Calculated properties

- CaAcGaO4 [I4mm]: r2SCAN+D3(BJ) (remark: without LO-TO splitting) highest phonon wavenumber at q = 0 (without LO–TO splitting) 682 cm^-1
- SrCu2GaSn [Imm2], on the lattice of SrAg2GaSn: DFT-PBEsol mean nearest-neighbour (NN) spacing 2.799 Å, mean first-shell distance at the Cu site 2.838 Å
- Ta2ZnAl [Amm2], +3% biaxial strain in the (001) plane: DFT-PBEsol frequency of the lowest Γ-point optical mode (negative values denote imaginary frequencies) 68.36 cm^-1
- Na2SrSbH [P4/mmm]: DFT-HSE06 (remark: doubtful: it includes the strain energy of another functional's geometry) formation enthalpy -0.64 eV atom⁻¹
- RhIn2 [Fm-3m], on the lattice of AuIn2: DFT (LDA) electronic DOS in a window of about ±0.2 eV centered on the Fermi energy 0.564 states/eV per atom, average Fermi velocity 7.804 10⁵ m/s
- ordered In0.25Ga0.75Te0.5Se0.5 [R3m], -1% biaxial strain in the (0001) plane: r2SCAN+D3(BJ) frequency of the lowest Γ-point optical mode (negative values denote imaginary frequencies) 17.64 cm^-1
- IrCoSi2 [P21]: DFT-PBEsol formation enthalpy -0.67 eV atom⁻¹
- MgAuSb [F-43m]: DFT-r2SCAN electrical resistivity at 300 K 28.2 μΩ cm
- scheelite-type YAsO4: DFT-r2SCAN frequency of the lowest Γ-point optical mode (negative values denote imaginary frequencies) 156.5 cm^-1
- PdPtBr6 [R-3]: DFT-PBEsol elastic stiffness constant C33 77.85 GPa, elastic stiffness constant C44 8.27 GPa, VRH Poisson's ratio 0.371, polycrystalline longitudinal elastic wave velocity vl 2.821 km s⁻¹, polycrystalline transverse sound velocity 1.276 km s⁻¹, Debye temperature ΘD from the average sound velocity 148.0 K
- Mg2La2CuAgP4 [Cm]: r2SCAN+rVV10 formation enthalpy -1.05 eV atom⁻¹
- Mg4Bi2O [I4/mmm]: DFT-HSE06 computed Eg 0.27 eV
- MgMnCo4Au2N2 [I4/mmm]: PET-OMat-S (machine-learned potential) elastic stiffness constant C44 61.29 GPa, VRH Poisson's ratio 0.297, polycrystalline longitudinal elastic wave velocity vl 5.114 km s⁻¹, polycrystalline transverse sound velocity 2.747 km s⁻¹, Debye temperature ΘD from the average sound velocity 400.0 K
- Li3Tl [Fm-3m], +1% biaxial strain in the (111) plane: WC electronic DOS in a window of about ±0.2 eV centered on the Fermi energy 0.395 states/eV per atom, average Fermi velocity 8.393 10⁵ m/s
- Sr2CaO3 [P-3m1]: DFT-r2SCAN frequency of the lowest Γ-point optical mode (negative values denote imaginary frequencies) 101.0 cm^-1, average κL at room temperature 8.297 W/(m K), phonon thermal conductivity κph in the plane normal to c at room temperature 8.360 W/(m K), c-axis lattice thermal conductivity at room temperature 8.170 W/(m K), average κL at room temperature (isotopically pure) 8.331 W/(m K)
- Al2AsBi [I-42d], on the lattice of Ga2AsBi: HSE12s computed Eg 1.42 eV
- La5LiS8 [I-4]: DFT-PBEsol electron effective mass m* 0.62 m₀
- Rb2NbF4 [I4/mmm]: DFT-PBEsol formation enthalpy -2.25 eV atom⁻¹
- Al2C [P63/mmc]: HISS frequency of the lowest Γ-point optical mode (negative values denote imaginary frequencies) 92.43 cm^-1
- chalcopyrite CuInTe2: DFT (LDA) volume 29.2 A^3/atom; vs experimental value: volume = 29.33 Å³/atom (diffraction)
- Sc6SbAs3Se2 [C2]: PET-OMAD-S (machine-learned potential) frequency of the lowest Γ-point optical mode (negative values denote imaginary frequencies) 93.22 cm^-1
- Ag3TiF7 [R3m], -2% uniaxial strain along [11-20]: HSE12s computed Eg 3.81 eV
- TlSbCl6 [C2/m]: DFT-PBEsol volume 31.3 A^3/atom
- MoPb2 [I4/mcm]: DFT-HSE06 Debye temperature ΘD from the average sound velocity 287.4 K